DFT results

[r²SCAN] Pt6Cu2Be (P-31m): atomic volume = 14 Å³ per atom
[HSE] bismuth tetroxide (BiO2) (Pnna): atomic volume = 15 Å³ per atom [observed: BiO2 (P21/m): volume 23.80 Å³/atom (298 K, diffraction)]
[r²SCAN] AgCd2AlO4 (I-42m): atomic volume = 14 Å³ per atom
[rev-vdW-DF2] Tl2CaSe2 (Ibam): atomic volume = 32 Å³ per atom
[r2SCAN+rVV10] In4GeTe3Se (Pa-3): atomic volume = 30 Å³ per atom
[r²SCAN] iridium ditelluride (IrTe2) (Pa-3): atomic volume = 23 Å³ per atom [observed: IrTe2 (C2): volume 23.77 Å³/atom (100 K, diffraction)]
[r²SCAN] hexagonal delafossite copper scandium oxide: atomic volume = 13 Å³ per atom [observed: volume 12.78 Å³/atom (11 K, diffraction)]
[r2SCAN+D4] Sc2ZrC2Bi2 (R-3m): atomic volume = 20 Å³ per atom
[r²SCAN] CsSr2GdSn12O16 (P3): atomic volume = 19 Å³ per atom
[DFT-LDA] La3RuIr2In3 (P-62m): atomic volume = 22 Å³ per atom
[r2SCAN+rVV10] Zn2SnSiN4 (Pna21): atomic volume = 12 Å³ per atom
[r²SCAN] V4Tc (I4/m): atomic volume = 13 Å³ per atom
[r²SCAN] Li2Pt6Ru3IrO12 (P312): atomic volume = 11 Å³ per atom
[GGA-PBEsol] Ta2Os5GeB2 (P4/mbm): atomic volume = 13 Å³ per atom
[r2SCAN+rVV10] InPa2O6 (P-3m1): atomic volume = 14 Å³ per atom
[HSE] lanthanum rhodate (LaRhO3) (Pbcm): atomic volume = 12 Å³ per atom [observed: LaRhO3 (Pnma): volume 12.43 Å³/atom (294 K, diffraction)]
[r²SCAN] Er3Zn4Si4 (P-6m2): atomic volume = 19 Å³ per atom
[r²SCAN] CrTi23O48 (Cm): atomic volume = 12 Å³ per atom
[r²SCAN] Ca2BiO2(AsO4) (Cmc21): atomic volume = 15 Å³ per atom [observed: volume 14.75 Å³/atom (diffraction)]
[r²SCAN] HoSe2 (P4/nmm): atomic volume = 22 Å³ per atom
[r2SCAN+rVV10] antifluorite rubidium selenide: atomic volume = 42 Å³ per atom [observed: volume 42.97 Å³/atom (diffraction)]
[r²SCAN] Mo2Au2CO2 (P-3m1): atomic volume = 13 Å³ per atom
[r²SCAN] LuCo (Pm-3m): atomic volume = 18 Å³ per atom
[r²SCAN] CsKAuTeCl (Cmc21): atomic volume = 36 Å³ per atom
[r²SCAN] ThCo3 (P21/m): atomic volume = 16 Å³ per atom
[r2SCAN+rVV10] GaAl5P6 (P31m): atomic volume = 20 Å³ per atom
[r²SCAN] bismuth orthoborate (BiBO3) (P213): atomic volume = 14 Å³ per atom [observed: BiBO3 (P21/c): volume 13.07 Å³/atom (diffraction)]
[r²SCAN] KTi5As6 (R-3m): atomic volume = 19 Å³ per atom
[r2SCAN+rVV10] Zr6Te5 (Amm2): atomic volume = 25 Å³ per atom
[r²SCAN] thallic oxide (Tl2O3) (Ia-3): atomic volume = 15 Å³ per atom [observed: volume 14.62 Å³/atom (diffraction)]
[r²SCAN] BaAc4NiS4 (Pmmn): atomic volume = 29 Å³ per atom
[r²SCAN] Sc5In7Pb8 (I4/m): atomic volume = 25 Å³ per atom